Within r²SCAN, Ga/La co-substituted wurtzite AlN with cation-site fractions of 8.33% Ga and 8.33% La (unstressed, disorder represented by a single Al40Ga4La4N48 quasirandom cell) (remark: not checked against measurements) is found to have an a lattice parameter of 3.185 angstrom and a lattice parameter c of 5.110 angstrom.

Within DFT-LDA, wurtzite GaN with B on 4.17% of the cation sites ((0001) film at -1% biaxial strain, one quasi-random Ga46B2N48 cell) (remark: not checked against measurements) is found to have an a lattice parameter of 3.095 angstrom and a lattice parameter c of 5.125 angstrom.

rutile TiO2 with 1 V for Ti and 1 N for O in 8 formula units (lowest arrangement found, stress-free, space group Cm, the ideal rutile cell's axes a ≤ b) was studied in DFT-LDA (remark: not checked against measurements), where its unit cell parameter a equals 4.561 angstrom, its lattice parameter b equals 4.561 angstrom, its c equals 2.912 angstrom, its volume per f.u. equals 30.28 Å³ and its max. cell-angle deviation from 90° equals 0.7 °.

polar orthorhombic (Pca21) Hf0.5Zr0.5O2 ((011) film at -3% biaxial strain, one quasi-random Hf16Zr16O64 cell) was studied in r²SCAN (remark: not checked against measurements), where its a lattice parameter equals 5.109 angstrom, its lattice constant b equals 5.064 angstrom and its lattice parameter c equals 5.068 angstrom.

In2IrLa (Cmcm) (b > c > a) was studied in r²SCAN, where its unit-cell parameter a equals 4.455 angstrom, its lattice parameter b equals 10.294 angstrom and its c equals 8.159 angstrom.

Within DFT-LDA, Zn/O co-doped Al0.75Sc0.25N (2.08% Zn on metal sites, 2.08% O on anion sites) constrained to the flat-layered hexagonal geometry (unstressed, disorder represented by a single Al35Sc12ZnN47O quasirandom cell) (remark: not checked against measurements) is found to have an a lattice parameter of 3.376 angstrom and a lattice parameter c of 4.207 angstrom.

Within DFT-LDA, In-doped wurtzite GaN with In on 8.33% of cation sites ((0001) film, in-plane biaxial strain 0%, a single quasi-random Ga44In4N48 configuration) (remark: not checked against measurements) is found to have an a lattice parameter of 3.182 angstrom and a lattice parameter c of 5.183 angstrom.

polar orthorhombic HfO2 (space group Pca2_1) with 12.5% of the cations replaced by In and 12.5% by Nb (unstressed, disorder represented by a single Hf24In4Nb4O64 quasirandom cell) was studied in r²SCAN (remark: not checked against measurements), where its a lattice parameter equals 5.260 angstrom, its lattice constant b equals 5.020 angstrom and its lattice parameter c equals 5.064 angstrom.

Within GGA-PBEsol, Ca-alloyed SrTiO3 perovskite with 4 Ca on the Sr sublattice per 8 formula units (single quasirandom Pm structure, (001) thin film at a biaxial misfit strain of +3%, pseudocubic lattice parameters a ≤ b) (remark: not checked against measurements; for one orientation of the dopants) is found to have a unit cell parameter a of 3.979 angstrom, a lattice parameter b of 3.979 angstrom, a c of 3.764 angstrom and a volume per f.u. of 59.58 Å³.

Within DFT-LDA, the layered hexagonal polymorph of AlN (kept unbuckled) with boron on 16.7% of all metal sites and every other basal plane left dopant-free (variable-cell relaxation to zero stress, Al40B8N48 supercell) (remark: not checked against measurements) is found to have an a lattice parameter of 3.191 angstrom and a lattice parameter c of 4.174 angstrom.

Within GGA-PBEsol, Zr-doped Pca21 HfO2, 25% of cation sites, with (100)-layered dopants occupying adjacent cation planes in sequence (variable-cell relaxation to zero stress, Hf24Zr8O64 supercell) is found to have an a lattice parameter of 5.235 angstrom, a lattice constant b of 5.026 angstrom and a lattice parameter c of 5.048 angstrom.

rutile-structured TiO2 with Ti-site co-substitution of 1 Lu and 1 Ta per 8-f.u. supercell (stress-free Cm structure, most stable atomic arrangement found, ideal rutile cell setting (a ≤ b)) was studied in DFT-LDA (remark: not checked against measurements), where its unit cell parameter a equals 4.628 angstrom, its lattice parameter b equals 4.628 angstrom, its c equals 2.989 angstrom, its volume per f.u. equals 32.00 Å³ and its max. cell-angle deviation from 90° equals 1.1 °.

Within DFT-LDA, the anatase polymorph of TiO2 ((001) film strained 50% of the way to the lattice of SrRuO3, space group I41/amd, the ideal anatase cell's axes a ≤ b) (remark: not checked against measurements) is found to have a unit cell parameter a of 3.803 angstrom, a lattice parameter b of 3.803 angstrom, a c of 9.238 angstrom and a volume per f.u. of 33.41 Å³.

Within RPBE, Au2Nb (P6/mmm) (remark: the lattice has imaginary phonons at 295 K in one or more functionals) is found to have a unit-cell parameter a of 4.7214 angstrom and a c of 2.7819 angstrom. In the lab, Au2Nb (P6/mmm) shows a = 4.63, c = 2.73 Å (diffraction).

Within r²SCAN, the polar Pca2₁ phase of ZrO2 with 6.25 cat.% Sc and compensating vacancies on 1.56% of O sites ((111) film, in-plane biaxial strain +1%, a single quasi-random Zr30Sc2O63 configuration) (remark: not checked against measurements) is found to have an a lattice parameter of 5.296 angstrom, a lattice constant b of 5.086 angstrom and a lattice parameter c of 5.129 angstrom.

Within GGA-PBEsol, layered hexagonal phase of Al0.75Sc0.25N with germanium on 18.8% of the cation sites and a compensating cation-vacancy concentration of 6.25% of those sites, constrained to stay flat (unstressed, disorder represented by a single Al24Sc12Ge9N48 quasirandom cell) (remark: not checked against measurements) is found to have an a lattice parameter of 3.410 angstrom and a lattice parameter c of 4.309 angstrom.